Computed values

Calculations on a neutral vacant Cs site (Vac_Cs) in CsCl-type CsH (cell size N_atoms = 32) with DFT-PBE yield a calculated widest gap near the Fermi level of 2.571 eV and a calculated gap between filled and empty levels of 0.000 eV. As measured, CsH (Fm-3m) has a band gap of 4.4 eV (at zero pressure).

Calculations on MgZnO2 in P-3m1 with HSE06@PBE yield a calculated widest gap near the Fermi level of 3.772 eV and a calculated gap between filled and empty levels of 3.772 eV. When MgZnO2 (alloy, P63mc) is measured, the band gap is 4.5 eV (film).

Calculations on Sb substituting for Ge (Sb_Ge) in Ge₃SiO₈ in R3̄, no. 148 (substituted fraction x = 1/6) with HSE06+D3(BJ) (remark: doubtful: the moment doesn't fit the electron count, so bands are partly filled on this k-mesh) yield a calculated widest gap near the Fermi level of 1.836 eV, a calculated gap between filled and empty levels of 0.000 eV, a net spin moment of the cell of 0.750 μB and a largest spin moment on one atom of 0.268 μB.

Calculations on a neutral vacant Pb site (Vac_Pb) in NbPb₂ScO₆ in Amm2, no. 38 (cell size N_atoms = 30) with LAK yield a calculated widest gap near the Fermi level of 2.067 eV and a calculated gap between filled and empty levels of 0.831 eV. When undoped NbPb2ScO6 (alloy, Pm-3m) is measured, the band gap is 3.2 eV (optical absorption edge).

With DFT-r2SCAN, we obtain for Cs substituting for Ba (Cs_Ba) in fluorite-type BaF₂ (with 25% cesium) a calculated widest gap near the Fermi level of 6.856 eV and a calculated gap between filled and empty levels of 0.000 eV. In the lab, undoped BaF2 (Fm-3m) shows a band gap of 10.6 eV.

Calculations on Mg substituting for Na (Mg_Na) in ScNaO₂ in R3̄m, no. 166 (1-in-7 doping, with +4.5% equibiaxial strain parallel to (0001)) with DFT (LDA) yield a calculated widest gap near the Fermi level of 3.921 eV and a calculated gap between filled and empty levels of 0.000 eV.

With HSE06@PBE, we obtain for Tl₂SiF₆ in Fm3̄m, no. 225 a calculated widest gap near the Fermi level of 6.057 eV and a calculated gap between filled and empty levels of 6.057 eV.

With DFT-HSE06, we obtain for Li₂CN₂ in I4/mmm, no. 139 a calculated widest gap near the Fermi level of 4.895 eV and a calculated gap between filled and empty levels of 4.895 eV.